Within r2SCAN, CaF2-type PtGa2 is found to have an atomic volume of 17.4 Å³ per atom. Experimentally, it has a volume of 17.21 Å³/atom (diffraction).
RuIrSi (Pnma, No. 62) was studied in HSE06, where its ΔH_f equals -0.63 eV/atom.
Ag6Ge4Si4BP13 (I-4) was studied in r2SCAN, where its atomic volume equals 18.4 Å³ per atom.
The (11-20) surface of GaGeCN (R3m) was studied in r2SCAN, where its ionization energy equals 5.39 eV.
BiAl2Te3 (P-3m1, No. 164) was studied in r2SCAN+D4, where its calculated density equals 5.59 g/cc and its energy relative to competing phases equals 70 meV/atom.
Sc3ZnO (Pm-3m, No. 221) was studied in PBEsol, where its calculated density equals 4.48 g/cc, its energy relative to competing phases equals -71 meV/atom and its DOS at E_F equals 0.41 per eV per atom.
Within r2SCAN, SrO2 (I4/mmm) is found to have a calculated density of 4.76 g/cc and an E_coh per atom of 4.58 eV/atom. When it is measured, the density is 4.78 g/cm³ (tetragonal, 298 K).
Within r2SCAN+U+rVV10, V2BrClF4 (P2/m, No. 10) is found to have a calculated density of 3.12 g/cc and an energy relative to competing phases of 33 meV/atom.
NaAlTe2 (I4/mcm, No. 140) was studied in GW (G0W0 from r2SCAN), where its calculated band-gap energy equals 2.64 eV.
Within r2SCAN, ScInGa2S6 (P31, No. 144) is found to have a ΔH_f of -1.10 eV/atom.
TiSe2 (R-3m, No. 166) was studied in r2SCAN+D4, where its fraction of incident solar radiation absorbed by a flat surface equals 60 %, its localized surface plasmon resonance quality factor −ε_1/ε_2 at 633 nm equals 0.19, its optical reflectivity at a wavelength of 633 nm equals 46 % and its reflectance difference between polarizations at 633 nm equals 30 points.
LiAlGe2Si7As2 (R3m, No. 160) was studied in r2SCAN, where its modulus of elasticity in shear equals 38 GPa and its E equals 96 GPa.
Within r2SCANh, BaSrW2O2N4 (Pc, No. 7) is found to have a ΔH_f of -1.55 eV/atom.
Within Boltzmann equation in the hybrid HSE06, MgGa2GeN4 (Cmc21, No. 36) (temperature: 300) is found to have a HSE06 lattice thermal conductivity κ_lat at 300 K, averaged over x, y and z of 88.6 W/(m·K), a HSE06 Boltzmann-transport lattice thermal conductivity κ_l along the poorest-conducting direction at 300 K of 82.31 W/(m·K), a max-to-min anisotropy ratio of the phonon thermal conductivity at 300 K from HSE06 BTE calculations of 1.20, an average phonon linewidth as a percentage of frequency at 300 K from a BTE calculation at the HSE06 level of 0.41 % and a fractional contribution of the wave-like channel to κ_ph at T = 300 K (BTE, HSE06 force constants) of 0.28 %.
MgCu2 (P63/mmc) was studied in r2SCAN, where its modulus of elasticity in shear equals 42 GPa and its E equals 111 GPa. Measurements on MgCu2 (Fd-3m) find a shear modulus of 36 GPa (Voigt average from measured stiffnesses).
Within r2SCAN, a (11-20)-oriented surface of Mg4InAsSe4 (R3m, No. 160) is found to have a surface formation energy of 0.53 J m-2.
Within r2SCAN, a (116)-oriented surface of chalcopyrite BeSnP2 is found to have a surface formation energy of 1.07 J m-2.
La2AcPo3 (Immm, No. 71) was studied in r2SCAN, where its calculated density equals 8.26 g/cc, its energy relative to competing phases equals 2 meV/atom, its E_coh per atom equals 4.44 eV/atom and its DOS at E_F equals 0.75 per eV per atom.
Within r2SCAN, ScCoGe (P-62m, No. 189) (remark: the magnetic order is undecided) is found to have a maximum magnetic moment on an individual atom of 1.51 μ_B, a net magnetization of 0.09 T, a spin polarization ratio at the Fermi energy (absolute value) of 2 % and a magnetic energy difference ΔE = E_other − E_FM (lowest-energy other order) of -35 meV per magnetic atom.
Within HSE06, LuVNi2SnGe (P-4m2, No. 115) is found to have a ΔH_f of -0.46 eV/atom.
A (0001)-oriented surface of Bi4CuRh4SnIr3Te3Se8 (R3, No. 146) was studied in r2SCAN+rVV10 (remark: may be polar), where its surface formation energy equals 1.17 J m-2.
Within r2SCAN+rVV10, Y3Te2Se2 (Cmmm, No. 65) is found to have a plasma frequency along the a axis of 2.96 eV, a b-axis plasma frequency of 3.42 eV, an intraband plasma frequency for c-axis polarisation of 3.56 eV and a largest principal value of the plasma frequency tensor of 3.56 eV.
RbBa2GeO4F (I4/mcm) was studied in HSE06, where its calculated E_g^dir equals 5.97 eV.
Within r2SCAN, MgNi2Sb (Fm-3m, No. 225) is found to have a calculated band-gap energy of 0.00 eV.
ZnBi2 (P41212, No. 92) was studied in r2SCAN, where its calculated density equals 7.62 g/cc, its energy relative to competing phases equals 95 meV/atom and its E_coh per atom equals 1.92 eV/atom.
KCuO2 (Pmmm, No. 47) was studied in HSE06, where its ΔH_f equals -0.90 eV/atom.
Within DD-RSH-CAM with spin-orbit coupling, HgAsP3 (P3m1, No. 156) is found to have a calculated DD-RSH-CAM minimum direct gap minus fundamental gap of 0.38 eV.
Hf3Cu4Si2 (P-62m, No. 189) was studied in r2SCAN, where its bulk elastic modulus equals 160 GPa.
Within r2SCAN, BeV4Se7S (R3m, No. 160) (temperature: 300) is found to have a relative weight of four-phonon processes in the scattering of heat-conducting phonons at 300 K (r2SCAN Boltzmann transport) of 2.1 % and a phonon mean free path at 50% cumulative lattice thermal conductivity at 300 K (BTE, r2SCAN) of 143.5 nm.
CsCuO2 (R-3) was studied in r2SCAN+U, where its calculated density equals 4.68 g/cc and its energy relative to competing phases equals 198 meV/atom.
Within r2SCAN+rVV10, a (21-31)-oriented surface of TlNbI6 (R3, No. 146) is found to have a surface formation energy of 0.19 J m-2.
NbMoN (I41md, No. 109) (spin-orbit: if heavy) was studied in r2SCAN, where its α²F-weighted log-average phonon energy from r2SCAN, including any correction for SOC equals 24.3 meV, its London magnetic penetration depth of the defect-free crystal (r2SCAN plus any SOC correction) equals 77 nm, its clean-limit coherence length (r2SCAN, with any SOC correction) equals 260 nm, its relative spread of the superconducting gap over the Fermi surface (r2SCAN, with any SOC correction) equals 123 % and its r2SCAN λ⟨ω²⟩ with spin-orbit correction where applied equals 497 meV².